Simulation summary

| compound | symmetry | system | lab value | method | volume [Å³ per atom] |
|---|---|---|---|---|---|
| rutile TiO2 | P42/mnm | -3% biaxial strain in the (110) plane | unstrained TiO2 (P42/mnm): volume = 10.41 Å³/atom (diffraction) | DFT-LDA | 9.6 |
| ZrGe5N8 | #166 | - | - | SevenNet-l3i5 (machine-learned potential) | 11.0 |
| NiO | #36 | - | NiO (Fm-3m): volume = 9.08 Å³/atom (diffraction) | DFT (PBEsol) | 10.1 |
| TaSi5C3Ge3 | #6 | - | - | DFT (PBEsol) | 14.5 |
| SnGe | #44 | (001) plane strained biaxially by +0.5% | - | PET-OMAD-S (machine-learned potential) | 28.6 |
| rock-salt VH | - | - | - | DFT (PBEsol) | 7.4 |
| HfSnS4 | #115 | - | - | PET-OMat-S (machine-learned potential) | 21.9 |
| fcc In | - | - | In (I4/mmm): volume = 26.14 Å³/atom (diffraction) | PET-OMAD-S (machine-learned potential) | 25.6 |
| LiPF6 | #148 | (0001) plane strained biaxially by +1% | - | PBE+D4 | 11.2 |
| Cs2AuInCl6 | #31 | at 4 GPa | - | SevenNet-l3i5+D3(BJ) (machine-learned potential) | 26.2 |
| WMo3 | Cmmm | -4.5% uniaxial strain along [010] | - | EAM (force field) | 15.5 |
| MnCo | #221 | (111) plane strained biaxially by +3% | - | MEAM (force field) | 11.8 |